Computed values

AsGaIn3N3 (Amm2)
functional: PET-OMAD-S (machine-learned potential)
polycrystalline shear modulus in the Voigt-Reuss-Hill approximation: 40.39 GPa
Young's modulus (Voigt–Reuss–Hill average): 107.6 GPa
VRH Poisson's ratio: 0.332
Vickers hardness HV from an empirical formula: 6.099 GPa
longitudinal sound velocity vl (polycrystalline): 4.992 km/s
vt (polycrystal): 2.506 km/s

W4Mo3N7 (P-6m2)
functional: CHGNet 0.3.0 (machine-learned potential)
V/N: 10 Å³ per atom

CsRb3F2Br2 (I4/mmm)
functional: LDA
E_f: -2.3 eV per atom

open-framework Si (Si24) (Cmcm)
functional: LDA
remark: without LO-TO splitting
highest optical phonon frequency at Γ: 539 cm^-1
measured: Si (Fd-3m): highest zone-centre phonon 520.9 cm⁻¹ (Raman)

MoReS3Se (P-6m2)
functional: SCAN
average DOS within approximately ±0.4 eV of the Fermi level: 0.359 states/eV per atom

ε-FeSi (P213)
functional: MACE-MPA-0 (machine-learned potential)
V/N: 11 Å³ per atom

Pd6ScTa (P4/mmm), +4.5% uniaxial strain along [001], other dimensions held
functional: PBEsol
remark: doubtful
average DOS within approximately ±0.2 eV of the Fermi level: 0.239 states/eV per atom

Cu5In3O4 (Pm)
functional: SevenNet-l3i5 (machine-learned potential)
remark: doubtful: it relaxed to a cell whose proportions differ from the given one's by over 8%
V/N: 16 Å³ per atom

Br4Ge (P-43m)
functional: LAK
hole conductivity effective mass (directional harmonic mean): 2.470 m₀

SSeZr, atomically thin sheet
functional: MS2
me*: 0.47 m₀

Ag3AuIn2 (P-6m2)
functional: PBEsol
ρ_calc: 11.22 g/cm³
mean nearest-neighbor separation: 2.765 Å
lattice parameter a: 4.728 Å
c lattice constant: 5.734 Å
mean first-shell distance at the Ag site: 3.022 Å

CaO6SrTi2 (Cmcm)
functional: PBEsol0
calculated band gap Eg: 4.1 eV

ordered Hg0.125Mg0.875Te (Pm)
functional: RPBE
hole conductivity effective mass (directional harmonic mean): 0.453 m₀

AgBr3Cu2 (I-4m2)
functional: PET-OMat-S (machine-learned potential)
bulk modulus: 39 GPa

GaAlAs2 (Cm), +1.6% uniaxial strain along [100], other dimensions held
functional: TPSS
hole conductivity effective mass (directional harmonic mean): 0.168 m₀

Hf2ZrSnO8 (Pmm2)
functional: GW (G₀W₀@PBE)
calculated Eg (direct): 3.955 eV

CSiTa2 (P4/mmm)
functional: PET-OMAD-S (machine-learned potential)
bulk modulus: 220 GPa

zinc-blende SiGe (F-43m), at 1 GPa
functional: LDA
V/N: 21 Å³ per atom

CuZnO2 (Pmc21)
functional: PBE
V/N: 12 Å³ per atom

ordered AlP0.5As0.5 (R3m), +3.6% biaxial strain in the (0001) plane, other dimensions held
functional: PBE
calculated band gap Eg: 1.5 eV

GeMg2N4Si (P2_1), +1% biaxial strain in the (010) plane, other dimensions held
functional: PET-OMAD-S (machine-learned potential)
ΔE vs. the undeformed cell: 2.881 meV atom⁻¹
direction-averaged in-plane stress σip (positive for tension): 3.964 GPa

Au (Cmcm)
functional: PBE
ρ_calc: 18.15 g/cm³
mean nearest-neighbor separation: 2.850 Å
lattice parameter a: 2.850 Å
b lattice parameter: 5.184 Å
c lattice constant: 4.878 Å
min. NN distance for Au: 2.850 Å
measured: Au (fc cubic, Fm-3m): density 19.3 g/cm³ (293 K)

Fe2Ni (I4/mmm), started as Fmmm
functional: PBE
remark: doubtful
electron spin polarization in an energy window around EF: -52.43 %

C4TaZr3 (Pm-3m)
functional: LDA
average DOS within approximately ±0.2 eV of the Fermi level: 0.216 states/eV per atom